| crystal | symmetry | case | theory | result | measured |
|---|---|---|---|---|---|
| MgZn2Se3 | Imm2 | - | GGA-PBEsol | calculated min. direct gap 1.613 eV | - |
| rhombohedral Ag$_2$ScInBr$_6$ | R3, #146 | - | HSEsol+SOC | calculated min. direct gap 3.183 eV | - |
| palmierite-type Ba$_3$V$_2$O$_8$ | - | -1.5% biaxial strain in the (0001) plane, other dimensions held | HSE06 hybrid DFT | calculated min. direct gap 5.695 eV; E$_{strain}$ 3.687 meV per atom; direction-averaged in-plane stress σ$_{ip}$ (positive for tension) -2.566 GPa | unstrained Ba3V2O8 (R-3m): optical gap = 3.57 eV (powder, diffuse reflectance edge) |
| triclinic CuPbAsO$_4$ | P-1, #2 | +1.5% biaxial strain in the (001) plane | r2SCAN meta-GGA | calculated min. direct gap 2.289 eV | - |
| triclinic InClBr$_2$ | P1, #1 | - | HSE06+D3(BJ) | calculated min. direct gap 4.057 eV | - |
| tetragonal RbAlTe$_2$ | I4/mcm, #140 | on the lattice of KAlTe2 | GW (G0W0@r2SCAN) | calculated min. direct gap 3.290 eV | - |
| monoclinic ordered Sr$_{0.5}$Ca$_{0.5}$I$_2$ | P2/m, #10 | - | r2SCAN+D3(BJ) | calculated min. direct gap 4.031 eV | - |
| cubic LiHfPtGa | F-43m, #216 | - | GGA-PBEsol | calculated min. direct gap 2.093 eV | - |
| orthorhombic AlB$_2$PAs$_2$ | Imm2, #44 | - | PBEsol+D3 | calculated min. direct gap 1.175 eV | - |
| cubic NO$_2$ | Im-3, #204 | - | B3LYP | calculated min. direct gap 4.735 eV | - |
| cubic Hf$_4$Au$_4$InGa$_3$ | P-43m, #215 | at 3 GPa | DD-r2SCANH | calculated min. direct gap 0.854 eV | - |
| trigonal Sr$_3$SSe$_2$ | P-3m1, #164 | - | LAK | calculated min. direct gap 3.406 eV | - |